How well do first-principles methods describe Ba2Fe2OS2F2 (I4/mmm)?

### Volume
| source | value | notes |
|---|---|---|
| expt. | 18.03 Å³/atom | diffraction |
| r2SCANh | 18.02 Å³/atom | calculated |
| PET-OMat-S (machine-learned potential) | 19.01 Å³/atom | calculated |
| r2SCAN | 18 Å³/atom | calculated |
| vdW-DF-C09 | 17.36 Å³/atom | calculated |
| PBEsol | 17.32 Å³/atom | calculated |
| HSE06 | 18.24 Å³/atom | calculated |

### Lattice constant c
| source | value | notes |
|---|---|---|
| expt. | 19.088 Å | diffraction |
| r2SCAN | 19.23 Å | calculated |
| PBEsol | 19.1 Å | calculated |

### Lattice constant a
| source | value | notes |
|---|---|---|
| expt. | 4.124 Å | diffraction |
| expt. | 4.124 Å | - |
| PBEsol | 4.045 Å | calculated |
| r2SCAN | 4.104 Å | calculated |